When Al₂Li₂Se₃Te (space group #5) is calculated with r²SCANh+SOC, the calculated minimum direct band gap is 3.534 eV.
We ran r²SCAN on cubic AgScIrPt (space group F$\bar{4}$3m) and found that its E$_{form}$ is -0.46 eV atom⁻¹.
When MgLaYAl (space group F-43m) is calculated with MACE-MPA-0 (machine-learned potential), the bulk modulus K is 50 GPa.
We ran r²SCAN on monoclinic FrAgF$_5$ (space group C2/m) (biaxial ε$_∥$ = +1%, (010) plane) and found that its cell volume per atom is 18.9 Å^3/atom.
We ran HSE06+D3(BJ) on monoclinic LiSeO$_3$F (space group C2/m) (remark: doubtful) and found that its harmonic average of the effective mass of holes over crystal directions is 6.400 m_e.
When tetragonal Si$_7$C (space group P$\bar{4}$m2) (biaxial ε$_∥$ = -1.6%, (110) plane) is calculated with PBEsol, the cell volume per atom is 16.9 Å^3/atom.
When La2Pt2Hg (space group Immm) (on the lattice of La2Pt2Zn) is calculated with HSE06, the frequency of the lowest Γ-point optical mode (negative values denote imaginary frequencies) is 55.63 cm⁻¹.
When double perovskite Ba$_2$ScNbO$_6$ is calculated with r²SCAN, the lattice parameter a is 8.245 Å, the crystallographic density D$_x$ is 6.027 g cm⁻³, the average distance from each atom to its closest neighbor is 2.195 Å, the distance from scandium to the closest atom in its first coordination shell is 2.122 Å and the maximum first-shell Sc–neighbour separation r$_{max}$ is 2.122 Å. In the lab, it shows a = 8.234 Å (X-ray powder diffraction).
When monoclinic Rb$_2$NaInI$_3$Cl (space group Pm) is calculated with PBEsol, the E$_{form}$ is -1.36 eV atom⁻¹.
We ran HSE06 on triclinic KTlCu$_2$BrCl$_3$ (space group P1) and found that its cell volume per atom is 30.5 Å^3/atom.
We ran MACE-MPA-0 (machine-learned potential) on monoclinic Ti$_6$Al$_3$C$_2$N (space group Cm) (biaxial ε$_∥$ = -1.2%, (010) plane) and found that its strain energy is 3.696 meV/atom and its average in-plane stress (tensile positive) is -3.678 GPa.
When tetragonal Ca$_2$PdIn (space group P4/mmm) is calculated with LAK (remark: doubtful: it includes the strain energy of another functional's geometry), the E$_{form}$ is -0.56 eV atom⁻¹.